DFT results

Compound & Symmetry & Case & observed & Functional & Remark & Work function [eV] \\
\hline
iron & - & (001) thin film, about 7 Å thick, with manganese in place of the outermost iron & - & PBE & - & 3.82 \\
InAuSb2 & P3m1 & (11-20) surface, 4.3 Å film & - & PBE & - & 4.67 \\
Zr-Cu-Sn compound ZrCuSn$_{2}$ & P4/nmm, No. 129 & (100) face, 4.1-Å-thick slab & - & vdW-DF-C09 & - & 4.11 \\
Ag-In compound AgIn & - & (100) thin film, ≈7-Å-thick layer with the outermost In substituted by Ga, indices in the ordered crystal's lattice basis & - & r2SCAN & - & 4.41 \\
silver & - & (10$\bar{1}$0) thin film, about 7 Å thick, with gold in place of the outermost silver & - & WC & - & 4.75 \\
Ag$_{2}$PdO$_{2}$ (silver palladium oxide) & Immm, No. 71 & (010) face, 6.8-Å-thick slab & - & PBE & - & 5.01 \\
Au3Cu & Pm-3m & (111) surface, 9.2 Å film & - & PBEsol & doubtful & 5.18 \\
TiMoN (titanium molybdenum nitride) & I$\bar{4}$m2, No. 119 & (100) face, 8.5-Å-thick slab & - & LDA & - & 4.08 \\
MoSi$_{3}$C$_{4}$ (11$\bar{2}$0) & P3m1, No. 156 & 7.8-Å-thick slab & - & PBE & - & 4.79 \\
Al2Cu & - & (110) film, about 8 Å thick, with In for the outermost Al & - & PBEsol & - & 4.30 \\
manganese monoboride & - & (001) thin film, about 8 Å thick, with iron in place of the outermost manganese & - & PBE & - & 4.80 \\
3R-NbSe2 & R3m & sheet, 1 layer & NbSe2 (P63/mmc): work function = 5.9 eV & optB86b-vdW & - & 5.67 \\